Simulation summary

We ran MACE-MPA-0 (machine-learned potential) on a neutral Te vacancy (site 2 of 2) in PdTe2 [Pnma] (24-atom cell, Te-rich) and found that its defect formation energy is 0.94 eV.
We ran r²SCAN on the (10-10) surface of YPdZn [P-62m] (6.2 Å film) and found that its average distance from each atom to its closest neighbor is 2.716 Å, its slab thickness between the outermost nuclei is 4.755 Å and its minimum nearest-neighbour distance is 2.656 Å.
When the (100) surface plane of Al1 Cs1 Te2 [I4/mcm] (13.4 Å film) is calculated with LAK, the electron affinity is 2.71 eV.
When a neutral lanthanum-site vacancy (V$_{\mathrm{La}}$) (next to 2 N) in Bi1 La4 N1 P2 [Cmcm] (32-atom cell) is calculated with r²SCAN, the maximum atomic displacement in the host lattice is 0.932 Å.
We ran r²SCAN on a neutral scandium-site vacancy (V$_{\mathrm{Sc}}$) (next to 3 Al, 7 Ga and 3 Pt) in Al1 Ga3 Pt2 Sc2 [Cm] (32-atom cell) and found that its D(E) averaged from about 0.4 eV below to about 0.4 eV above E$_F$ is 0.438 states/eV per atom.
When Al1 Cu2 Pt3 Ti4 [Amm2] is calculated with PET-OMat-S (machine-learned potential), the E$_f$ is -0.61 eV atom⁻¹.
When the (10$\bar{1}$0) surface plane of Al3 Rh1 Ru2 [P$\bar{3}$m1] (18.2 Å film) is calculated with DFT-LDA, the vacuum work function is 4.73 eV.
When the neutral rhodium self-interstitial (Rh$_{\mathrm{i}}$) in Ga1 Mg2 Rh1 [P6$_3$/mmc] (32-atom cell, from the pure elements) is calculated with r²SCAN, the defect formation energy is -1.58 eV.
We ran r²SCAN on the (010) surface plane of B4 Ti3 [Immm] (4.8 Å film) and found that its D(E) averaged from about 0.2 eV below to about 0.2 eV above E$_F$ is 0.631 states/eV per atom.
When the (110) surface plane of In1 Pd2 Rh1 Sn2 Y3 [Amm2] (7.1 Å film) is calculated with r²SCAN, the average distance from each atom to its closest neighbor is 2.768 Å, the slab thickness between the outermost nuclei is 6.536 Å and the minimum nearest-neighbour distance is 2.632 Å.
When Cr1 Ir3 Ru2 [Amm2] is calculated with r²SCAN, the average distance between Ir and its 12 nearest neighbours is 2.683 Å.
When Bi3 S6 Sc1 [P2$_1$/m] is calculated with GGA-PBEsol, the transverse wave speed c$_T$ in a polycrystalline solid is 1.548 km s⁻¹ and the θ$_D$ from elastic constants is 181.0 K.
When Cl1 I2 Rh1 [C2/m] is calculated with HSE12s, the theoretical energy band gap is 2.10 eV.
We ran GGA-PBEsol on O1 S3 Sc2 Sr1 [Cmc2$_1$] and found that its m$_e$* is 0.57 m₀.
We ran optB88-vdW on a neutral boron-site vacancy (V$_{\mathrm{B}}$) (site 2 of 3) in Al2 B5 N7 [Cm] (42-atom cell) and found that its net spin magnetic moment per cell is 0.999 μB and its maximum site-projected spin moment is 0.473 μB.
We ran rev-vdW-DF2 on the (010) surface plane of Ag1 Cu1 O2 [P2$_1$/c] (8.2 Å film) and found that its theoretical energy band gap is 0.00 eV.
We ran PBEsol+DMFT on a neutral cobalt-site vacancy (V$_{\mathrm{Co}}$) (8-fold site) in Al2 Co3 Ir2 Ti1 [P$\bar{4}$m2] (32-atom cell) and found that its largest long-lived d-shell local moment in the paramagnetic state is 1.772 μB and its maximum short-time (τ = 0) d-shell moment is 1.957 μB.
We ran r²SCAN on Ca6 Ge1 Pd2 [P31m] and found that its D(E) averaged from about 0.4 eV below to about 0.4 eV above E$_F$ is 0.553 states/eV per atom.
We ran SevenNet-0 (machine-learned potential) on a neutral germanium-on-phosphorus antisite (Ge$_{\mathrm{P}}$) in Ba1 Ge1 P2 [I$\bar{4}$2d] (32-atom cell, from the pure elements) and found that its defect formation energy is 0.76 eV.
We ran r²SCAN on tin at the arsenic position (Sn$_{\mathrm{As}}$) in chalcopyrite MgSiAs$_2$ (3.12% Sn) and found that its net spin magnetic moment per cell is 1 μB and its maximum site-projected spin moment is 0.200 μB.
We ran HSE12s on Ir substituting for Ru (14-fold site) in CaNb2Ru3 [P4/mmm] (1 in 12) and found that its D(E) averaged from about 0.4 eV below to about 0.4 eV above E$_F$ is 0.549 states/eV per atom.
We ran GGA-PBEsol on the (001) surface plane of Fe [Fm$\bar{3}$m] (6.8 Å film) and found that its vacuum work function is 4.92 eV. When Fe (Im-3m) is measured, the work function is 4.67 eV ((001) face).
We ran PET-OMAD-S (machine-learned potential) on Cu1 Ge6 Y2 [Amm2] and found that its E$_f$ is -0.50 eV atom⁻¹.
When vanadium at the copper position in Cu1 O3 Si1 [Pmma] (12.5% V) is calculated with HSE06+D3(BJ) (remark: not the ground state), the theoretical largest eigenvalue gap in the neighborhood of the Fermi level is 2.560 eV, the theoretical E$_{LUMO}$ − E$_{HOMO}$ is 0.059 eV, the net spin magnetic moment per cell is 8 μB and the maximum site-projected spin moment is 1.607 μB. When undoped Cu1 O3 Si1 (dehydrated dioptase, R-3) is measured, the band gap is 3.52 eV (powder, 300 K, UV-VIS reflectance).
We ran vdW-DF-cx on Ba1 Ir1 O1 S1 [P2$_1$/m] (remark: doubtful: the cell and its end members may not have kept one structure) and found that its alloy formation enthalpy from the Cmcm parent compounds BaIrO$_2$ and BaIrS$_2$ is 45.13 meV atom⁻¹.
When a freestanding sheet of tetragonal BiOBr (2 layers) is calculated with r²SCAN+rVV10, the electron affinity is 4.77 eV.
When Ag3 Br3 Cl2 [Cm] is calculated with r²SCAN, the D(E) averaged from about 0.4 eV below to about 0.4 eV above E$_F$ is 0.425 states/eV per atom and the alloy formation enthalpy from the C2/m parent compounds Ag$_3$Cl$_5$ and Ag$_3$Br$_5$ is 2.826 meV atom⁻¹.
When gold at the palladium position (Au$_{\mathrm{Pd}}$) in Pd2 Ta3 [I4/mmm] (25% Au) is calculated with r²SCAN, the cell length a is 3.307 Å, the lattice constant c is 15.46 Å, the average distance from the dopant site to its 14 nearest neighbors is 2.976 Å and the volume change per atom is 1.328 %.
When iodine at the chlorine position (I$_{\mathrm{Cl}}$) (site 1 of 3) in Ca1 Cl6 Cs1 Mn1 [C2] (1 in 18) is calculated with evGW@r²SCAN (remark: doubtful), the theoretical largest eigenvalue gap in the neighborhood of the Fermi level is 4.081 eV.
When manganese at the aluminum position (Mn$_{\mathrm{Al}}$) in gamma′-Ni$_3$Al [Pm$\bar{3}$m] (1 in 8) is calculated with r²SCAN, the D(E) averaged from about 0.4 eV below to about 0.4 eV above E$_F$ is 0.619 states/eV per atom, the spin polarization ratio near the Fermi energy is -44.07 %, the net spin magnetic moment per cell is 12.41 μB and the maximum site-projected spin moment is 3.690 μB.
We ran PBEsol+DMFT on a (10-10) film of LiTl2TiCl6 (about 12 Å thick (on the ordered crystal's own axes), with I for the outermost Cl) and found that its largest long-lived d-shell local moment in the paramagnetic state is 1.000 μB and its maximum short-time (τ = 0) d-shell moment is 1.421 μB.
When a neutral Co-on-Ti antisite (site 2 of 2) in Ti2Ir2Co2GaAl [P-4m2] (32-atom cell) is calculated with r²SCAN, the D(E) averaged from about 0.4 eV below to about 0.4 eV above E$_F$ is 0.325 states/eV per atom, the spin polarization ratio near the Fermi energy is 57.65 %, the net spin magnetic moment per cell is 10.99 μB and the maximum site-projected spin moment is 2.028 μB.